K1 P1 Sr1 (F4̄3m)
functional: PBEsol
calculated direct gap Eg,dir: 1.470 eV

Al4 As4 Bi1 Ga1 (I4̄m2)
functional: evGW0@PBEsol
calculated direct gap Eg,dir: 1.258 eV

monoclinic lanthanum niobate, (001) plane strained biaxially by +2.4%
functional: LDA
calculated direct gap Eg,dir: 4.204 eV
measured: LaNbO4 (C2/c): optical gap 4.35 eV (from a fit that allows for excitons, at an unstated temperature, by diffuse reflectance, on a powder)

ScIn2AlN4 (Amm2), at 10 GPa
functional: HSE06
calculated direct gap Eg,dir: 2.627 eV